Simulation summary

compound, space group, system, functional, remark, result, expt.
h-boron nitride, -, uniaxial strain ε = +3% along [0001], DFT-LDA, -, volume 9.0 A^3/atom, unstrained BN (P63/mmc): volume 9.04 Å³/atom (diffraction)
Hf2SnGeO8, P2, -, revTPSS, doubtful: it includes the strain energy of another functional's geometry, E_form -2.53 eV per atom, -
ordered Hf₀.₅Zr₀.₅WO₄, "P2/m, No. 10", -, GGA-PBE, doubtful: it includes the strain energy of another functional's geometry, E_form -2.44 eV per atom, -
CdZnSn2O6, R3, -, GGA-PBEsol, doubtful, low-frequency dielectric constant 13.7, -
MoSSe, "P6̄m2, No. 187", uniaxial strain ε = +1% along [0001], SevenNet-l3i5+D3(BJ) (machine-learned potential), -, elastic strain energy 0.302 meV/atom; axial stress under uniaxial loading (tensile positive) 0.499 GPa, -
Ga3N2P, P3m1, -, PET-OMat-S (machine-learned potential), -, volume 14.5 A^3/atom, -
CaAl2, P6/mmm, started as P-3m1, r2SCAN meta-GGA, -, E_form -0.28 eV per atom, CaAl2 (Fd-3m): formation enthalpy -100 kJ/mol
Lu₂PdNiGe₂, "Pmmn, No. 59", -, GGA-PBE, -, E_form -0.88 eV per atom, -